crystal, space group, theory, mean atomic volume [A^3/atom], experimental value
rock-salt VC, Fm-3m, HISS, 8.5, volume = 9.14 Å³/atom (diffraction)
1T-HfTe2, "P-3m1, No. 164", LDA, 27.4, -